Within SG4, rubidium lithium yttrium chloride (RbLi₂YCl₆) [R3̄] is found to have a lowest optical phonon at the zone centre (negative if imaginary) of 45.04 cm⁻¹, a mean electronic relative permittivity of 2.527, a long-wavelength refractive index (mean over directions) of 1.590 and a birefringence (extraordinary less ordinary index) of -0.105.
cadmium zinc telluride (Cd₃Zn₂Te₅) [R3m] (+3% uniaxial strain along [11-20], other dimensions held) was studied in PET-OMat-S (machine-learned potential), where its energy relative to the unstrained cell equals 5.405 meV/atom and its uniaxial stress, positive in tension equals 1.675 GPa.
cesium potassium palladium hydride (CsKPdH₂) [I4mm] was studied in LDA, where its elastic constant C33 equals 24.09 GPa, its elastic constant C44 equals 2.58 GPa, its Poisson's ratio (Hill average) equals 0.352, its longitudinal speed of sound in a polycrystal equals 2.523 km/s, its transverse speed of sound in a polycrystal equals 1.206 km/s and its elastic Debye temperature equals 144.6 K.
intermetallic TaNbRu [Fmmm] was studied in r²SCAN+rVV10, where its density of states within about 0.2 eV of the Fermi level equals 0.929 states/eV per atom.
ZnP2 [Pna21] was studied in r2SCAN, where its electron effective mass equals 0.49 m_e.
WSSe [R3m] (+1.5% biaxial strain in the (0001) plane) was studied in BEEF-vdW, where its lowest optical phonon at the zone centre (negative if imaginary) equals 192.4 cm⁻¹.
SnAsS₃ [R3̄] was studied in r²SCAN+rVV10, where its density equals 3.776 g/cm³, its mean distance to the nearest neighbour equals 2.309 Å, its lattice constant a equals 6.700 Å, its lattice constant c equals 19.67 Å and its mean distance from As to its 4 nearest neighbours equals 2.234 Å.
Within optB88-vdW, YAgTe2 [Pmm2] is found to have a volume of 28.8 Å³/atom.
intermetallic CuRh₂Pt [I4/mmm] was studied in MACE-MPA-0 (machine-learned potential), where its formation energy equals 0.00 eV/atom.
Mg3Cd2HgS6 [P3m1] was studied in HSE06, where its lowest optical phonon at the zone centre (negative if imaginary) equals 26.88 cm⁻¹.
Si₄C₃Ge [P4̄3m] (-3% biaxial strain in the (001) plane) was studied in PBEsol (remark: doubtful: the k-mesh, or the interpolation on it, may be too coarse), where its density of states within about 0.2 eV of the Fermi level equals 0.157 states/eV per atom.
Within HSEsol, HfS [P63/mmc] is found to have a volume of 16.4 Å³/atom.
Within PET-MAD-S 1.6 (machine-learned potential), Ga₂At₃ [I4₁/amd] (+1.5% biaxial strain in the (110) plane) is found to have a lowest optical phonon at the zone centre (negative if imaginary) of -42.39 cm⁻¹.
Y4SbS3 [I4/mmm] was studied in HSE06, where its computed band gap equals 0.00 eV.
ZrAuCuIn [F-43m] (on the lattice of ZrIrCuIn) was studied in PBEsol, where its density of states within about 0.2 eV of the Fermi level equals 0.343 states/eV per atom, its mean Fermi velocity equals 6.637 10⁵ m/s, its Drude plasma energy (mean over directions) equals 5.144 eV and its resistivity times mean free path, ρλ (mean over directions) equals 13.46 10⁻¹⁶ Ω m².
intermetallic Pd₆SnPb [Fm3̄m] was studied in PBEsol, where its formation energy equals -0.42 eV/atom.
Within r2SCAN, strontium scandium oxide (Sr₂Sc₂O₅) [C2/m] (at 2.5 GPa) is found to have a volume of 13.7 Å³/atom.
zinc indium tin arsenide (ZnIn₂SnAs₄) [I4̄2m] was studied in LDA, where its volume equals 25.9 Å³/atom.
Within PET-OMAD-S+D3(BJ) (machine-learned potential), Mg₆TeS₅ [Cm] is found to have a highest zone-centre vibration of the computed cell of 405.0 cm⁻¹.
Within PET-OMAD-S (machine-learned potential), scandium palladium magnesium silicide (Sc₃Pd₂Mg₃Si) [P6̄2m] (remark: doubtful: it relaxed to a cell whose proportions differ from the given one's by over 8%; without LO-TO splitting) is found to have a highest zone-center phonon of 355 cm-1.
BaSr3Pd [I4mm] was studied in r2SCAN, where its lattice constant a equals 6.147 Å, its lattice constant c equals 12.69 Å, its density equals 3.510 g/cm³ and its mean distance to the nearest neighbour equals 3.042 Å.
Within HSE06+D3(BJ), C₂F₆S [P2₁/m] (at 3 GPa) (remark: without LO-TO splitting) is found to have a highest zone-center phonon of 1895 cm-1.
Within r²SCAN+D4, rubidium actinium telluride (RbAcTe₂) [P6₃/mmc] (remark: without LO-TO splitting) is found to have a highest zone-center phonon of 137 cm-1.
magnesium beryllium lead phosphide (MgBePb₂P₄) [I4̄] was studied in MS1 (remark: doubtful), where its electron effective mass equals 0.23 m_e.
K₂HfF₄BrCl [Cm] (at 6 GPa) was studied in r2SCAN, where its longest distance from K to its first shell of neighbours equals 2.680 Å and its change in volume equals -18.51 %.
Within LDA, Mg₂Cd₃SSe₄ [Imm2] is found to have a computed smallest direct gap of 1.063 eV.
Within SOGGA, Hg₄As₅P₃ [P1] (remark: doubtful: it includes the strain energy of another functional's geometry) is found to have an energy of mixing from HgP2 and HgAs2 in the Pna21 structure of 24.68 meV/atom.
Within r²SCAN50, monoclinic indium monoselenide (+3.38% shear strain between [010] and [100]) is found to have a computed band gap of 3.75 eV. Experimentally, unstrained InSe (R3m) has a band gap of 1.26 eV (300 K, Photoluminescence).
Within r2SCAN, In3GaAs3Sb [Pm] (remark: without LO-TO splitting) is found to have a highest zone-center phonon of 223 cm-1.
intermetallic CdRhNiSn [F4̄3m] was studied in rSCAN (remark: doubtful: it includes the strain energy of another functional's geometry), where its formation energy equals -0.17 eV/atom.
Within r2SCAN, InAl4Sb5 [I-4] (remark: without LO-TO splitting) is found to have a highest zone-center phonon of 310 cm-1.
Within vdW-DF-cx, PtS₂Cl₂ [C2/m] (remark: without LO-TO splitting) is found to have a highest zone-center phonon of 436 cm-1.